formula, space group, system, functional, remark, result, experiment
As3 Ga2 In2 P1, No. 156, +3.6% axial strain in the [0001] direction, r²SCAN+rVV10+SOC, -, calculated band gap 0.00 eV, -
Ag1 Au1 Cd2 Cs2 Se4, No. 12, -, PBEsol+D3, doubtful: it includes the strain energy of another functional's geometry, ΔH_mix relative to CsAuCdSe2 (Cmme) and CsAgCdSe2 (Cmme) -1.208 meV per atom, -
Cu2 Ge1 Se1 Te2, No. 36, -, optB88-vdW, -, calculated band gap 0.00 eV, -
Ga2 La2 Se1 Te3, No. 6, -, HSE06, -, "density 6.506 g/cm3; mean nearest-neighbour distance 2.819 angstrom; lattice parameter a 6.175 angstrom; lattice parameter b 4.374 angstrom; cell length c 8.307 angstrom; ∠(a, c) of the conventional cell 90.22 °", -
In2 Te1, No. 63, (100) in-plane biaxial strain of -1%, HISS+SOC, -, average volume per atom 30.2 Å³/atom, -
Al1 Cu1 Ni1 Pt1, No. 47, -, AM05, doubtful, average Fermi velocity 4.336 10⁵ m/s, -
Al2 In1 P3, No. 119, +3% axial strain in the [001] direction, r2SCAN, -, "calculated direct gap E_g,dir 2.178 eV", -
Al2 In1 N4 Sc1, No. 115, -, HLE17, -, hole effective mass (harmonic mean over directions) 1.115 m_e, -
Co1 Ni2 Pt5, No. 139, -, PET-OMat-S (machine-learned potential), -, "speed of sound (shear waves, polycrystal) 2.243 km/s; Debye temperature derived from elastic moduli 310.2 K", -
ZrNb3C4, Pm-3m, -, WC, -, average volume per atom 11.4 Å³/atom, -
Ag1 Ga1 Pd2 Sr1, No. 119, -, r2SCAN, doubtful, c-axis Drude plasma frequency 2.348 eV; c-axis resistivity–mean free path product 45.73 10⁻¹⁶ Ω m², -
H1 K1 S1, No. 11, -, AM05, without LO-TO splitting, highest-frequency Γ mode without LO–TO splitting 2578 1/cm, -
Bi1 Nb1 Rh1, No. 216, -, HSE06, -, net magnetization 0.33 μB per atom, -
Br2 O4 Sr1, No. 68, -, PBEsol+D3(BJ), doubtful: it relaxed to a cell whose proportions differ from the given one's by over 8%, calculated band gap 1.01 eV, -
Hg2 Mg1 S6 Zn3, No. 8, +6.75% [001]/[010] shear strain, HSE06, -, calculated band gap 1.74 eV, -
K2 Sc1 Te4 Y1, No. 10, -, TASK, -, calculated band gap 1.93 eV, -
Rb2AgInF6, Fm-3m, -, PET-OMAD-S (machine-learned potential), -, lowest Γ-point phonon frequency excluding acoustic modes (imaginary reported as negative) -67.68 1/cm, -
Hf2 Mn1, No. 139, -, AM05, without LO-TO splitting, highest-frequency Γ mode without LO–TO splitting 185 1/cm, -
PbSnTe2, R3m, -, optB88-vdW, -, average volume per atom 35.0 Å³/atom, -
Ba1 La2 O4, No. 63, -, PBEsol, without LO-TO splitting, highest-frequency Γ mode without LO–TO splitting 509 1/cm, -
Ag2 Ga1 Ge1 Sr1, No. 44, -, PBEsol, -, lowest Γ-point phonon frequency excluding acoustic modes (imaginary reported as negative) 46.14 1/cm, -
Al1 As1 B2 P2, No. 119, -, PET-OMat-S (machine-learned potential), -, "c44 96.28 GPa; ν_VRH 0.217; Vickers hardness predicted by an empirical model 12.36 GPa; isotropic aggregate V_P 8.221 km/s; speed of sound (shear waves, polycrystal) 4.942 km/s; Debye temperature derived from elastic moduli 655.3 K", -
K3 Sb1 Se3, No. 160, -, SevenNet-0 (machine-learned potential), -, average volume per atom 35.3 Å³/atom, K3 Sb1 Se3 (P213): volume = 33.51 Å³/atom (diffraction)
HfV5C3N3, P3m1, -, r2SCAN, doubtful, electron-phonon resistivity at 300 K 104.0 μΩ-cm, -
Al1 La1 Te2, No. 6, -1.2% axial strain in the [001] direction, HSE06, -, calculated band gap 0.73 eV, -
As4 Ba3 P2 Sr3, No. 189, -, PET-OMAD-S (machine-learned potential), without LO-TO splitting, highest-frequency Γ mode without LO–TO splitting 350 1/cm, -
NaAg2InCl6, R3, -3% biaxial strain in the (0001) plane, PBEsol, -, lowest Γ-point phonon frequency excluding acoustic modes (imaginary reported as negative) 41.54 1/cm; ⟨ε_∞⟩ 3.897; long-wavelength index of refraction (isotropic average) 1.974, -
Hg1 Mg2 S1 Te2, No. 44, -, PBEsol, -, average volume per atom 30.1 Å³/atom, -
HgIn4Sb4Se, R3m, -, HISS, -, calculated band gap 0.45 eV, -
Hf2MoPd, Fm-3m, -, PBEsol, -, formation energy -0.42 eV/atom, -
Sc1 Se1 Te1, No. 1, -, PBEsol, -, density of states within about 0.4 eV of the Fermi energy 0.347 states/eV per atom; ω_max(Γ) of the simulation cell 258.1 1/cm; ΔH_mix relative to ScTe2 (Immm) and ScSe2 (Immm) 25.55 meV per atom, -
HfZrNiS4, Cm, "+2% biaxial strain in the (001) plane, other dimensions held", r2SCAN, -, mean nearest-neighbour distance 2.373 angstrom; shortest bond length from Hf to its first coordination sphere 2.497 angstrom; maximum distance from Hf to its first-shell neighbors 2.915 angstrom, -